DFT results

* monoclinic Br3Cs2Ge2I3 (space group Cm, No. 8): PET-OMat-S (machine-learned potential) bulk elastic modulus 8 GPa
* tetragonal LaOSbZn (space group P4/nmm, No. 129): PBE G_VRH 21.05 GPa, polycrystalline Young's modulus (Hill) 56.45 GPa, elastic stiffness c11 127.4 GPa, elastic stiffness c12 38.13 GPa, elastic stiffness c13 36.15 GPa, elastic stiffness c33 74.46 GPa
* orthorhombic CuS3Ta (space group Amm2, No. 38): PW91 calculated bandgap 0.00 eV [observed: CuS3Ta (Pnma): optical gap = 1.0 eV (roughly, at an unstated temperature, by diffuse reflectance, on a powder)]
* tetragonal Br3Cs2Rb (space group I4/mmm, No. 139), constrained to the Cs2RbCl3 lattice: HSE06@PBE calculated direct band gap 5.617 eV
* molybdenum(IV) sulfide, ultrathin sheet: PBE in-plane ⟨Y_2D⟩ 124.3 N/m
* orthorhombic CoGePtSi (space group Pmc2_1, No. 26), ε = -4.5% along [100], all other strain components zero: PBE calculated bandgap 0.00 eV
* Bi3Se4 (space group R-3m), +1.6% uniaxial strain along [1-100]: GFN1-xTB (tight binding) average volume per atom 26.0 Å³ per atom [observed: unstrained Bi3Se4 (R-3m): volume = 29.67 Å³/atom (diffraction)]
* stannite CdCu2SnTe4, +1.2% (001) biaxial strain: PBEsol average volume per atom 29.6 Å³ per atom
* rhombohedral CoMn2NiSb2 (space group R3m, No. 160): PBEsol net magnetization 1.17 μ_B/atom
* CdGeNAs (space group P3m1), at 1 GPa: SevenNet-0 (machine-learned potential) average volume per atom 19.4 Å³ per atom
* rhombohedral AlGa2ScSe6 (space group R3, No. 146): PBEsol m_h* (harmonic average over directions) 0.997 m_0, G_VRH 20.36 GPa, polycrystalline Young's modulus (Hill) 55.90 GPa, elastic stiffness c11 113.7 GPa, elastic stiffness c12 61.17 GPa
* monoclinic AlAs4Ga4P (space group Cm, No. 8): r2SCAN (remark: doubtful: it includes the strain energy of another functional's geometry) ΔE_f -0.50 eV atom⁻¹
* polar orthorhombic hafnium dioxide (space group Pca2_1, No. 29), -0.8% [010] uniaxial strain: PBEsol unit cell dimension a 5.219 Å, unit-cell edge length b 4.958 Å, lattice parameter c 5.031 Å, density ρ 10.74 g/cm³, mean distance to the closest neighbouring atom 2.049 Å, d_min(Hf–first shell) 2.020 Å [observed: unstrained HfO2 (phase not stated): density = 10.2 g/cm³]
* 3R graphite (carbon), +1.5% (0001) biaxial strain: GFN1-xTB (tight binding) average volume per atom 8.8 Å³ per atom [observed: unstrained C (R-3m): volume = 8.74 Å³/atom (diffraction)]
* trigonal Mo3S5Se3Sn (space group P3m1, No. 156): LDA (remark: doubtful: it includes the strain energy of another functional's geometry) ΔE_f -0.69 eV atom⁻¹
* PbSnCl4 (space group R-3m): rev-vdW-DF2 (remark: without LO-TO splitting) maximum zone-center phonon frequency (no LO-TO splitting) 197 cm-1